Formula & Space group & System & Method & Remark & Result & expt. \\
\hline
AsTaO4 & Cmcm & - & HSE06 & - & theoretical band gap 2.9 eV & - \\
SnMg14Sb & Amm2, no. 38 & (001) plane strained biaxially by -1.2% & PBEsol & doubtful & energy relative to the unstrained cell 1.993 meV/atom & - \\
AuK5CS & R3m, no. 160 & - & SevenNet-0 (machine-learned potential) & - & volume 40 Å³/atom & - \\
Al3InN4 & P3m1, no. 156 & uniaxially strained by -2.4% along [0001] & LAK & - & theoretical band gap 2.4 eV & - \\
L10 CoPt & P4/mmm & - & r2SCAN & - & net magnetic moment 1.2 μB/atom & net moment = 1.2 μB/atom \\
InAuAsCl & R3m, no. 160 & - & MACE-MPA-0 (machine-learned potential) & - & lowest optical phonon at the zone centre (negative if imaginary) -61.38 cm⁻¹ & - \\
Sc2O2Se & I4/mmm, no. 139 & - & HSE06 & - & theoretical band gap 2.0 eV & - \\
GaAlO3 & R3c, no. 161 & (0001) plane strained biaxially by +1.2% & WC & - & mean electron effective mass 0.33 m_e & - \\
MgHgSe2 & P6_3mc, no. 186 & - & HSE06 & - & theoretical smallest direct gap 1.148 eV & - \\
Tl2S & - & sheet & MACE-MPA-0 (machine-learned potential) & - & mean in-plane Young's modulus of the sheet 10.70 N/m & - \\
Ge2SiN4 & Cc, no. 9 & - & PET-OMAD-S (machine-learned potential) & - & volume 11 Å³/atom & - \\
Ti2PbCaO6 & Pmm2, no. 25 & under 2.5 GPa & PBE & - & lattice constant a 3.763 Å; lattice constant b 7.616 Å; lattice constant c 4.527 Å; density 5.619 g/cm³; mean distance to the nearest neighbour 1.972 Å; mean distance from the Ti site to its 6 nearest neighbours 2.062 Å & - \\
PbSnSe2 & R-3m & - & LAK & - & volume 30 Å³/atom & - \\
Al3Ga3Au2Ir2 & Pm, no. 6 & - & rSCAN & - & density of states within about 0.2 eV of the Fermi level 0.192 states/eV per atom & - \\
Sr2ZrTiO6 & P4mm & - & AM05+U & - & volume 13 Å³/atom & - \\
platinum diselenide & - & atomically thin sheet & PBEsol & - & ionization energy 5.7 eV & - \\